* Ru3OsSi4 [No. 229]: DFT (LDA) mean atomic volume 12 Å³ per atom
* AlCu [No. 156]: DFT-r2SCAN mean atomic volume 13 Å³ per atom [experiment: AlCu (C2/m): volume 14.03 Å³/atom (diffraction)]
* D022 niobium trialuminide: DFT-PBEsol mean atomic volume 16 Å³ per atom
* MgZnAl4O8 [No. 216]: DFT-PBEsol mean atomic volume 9 Å³ per atom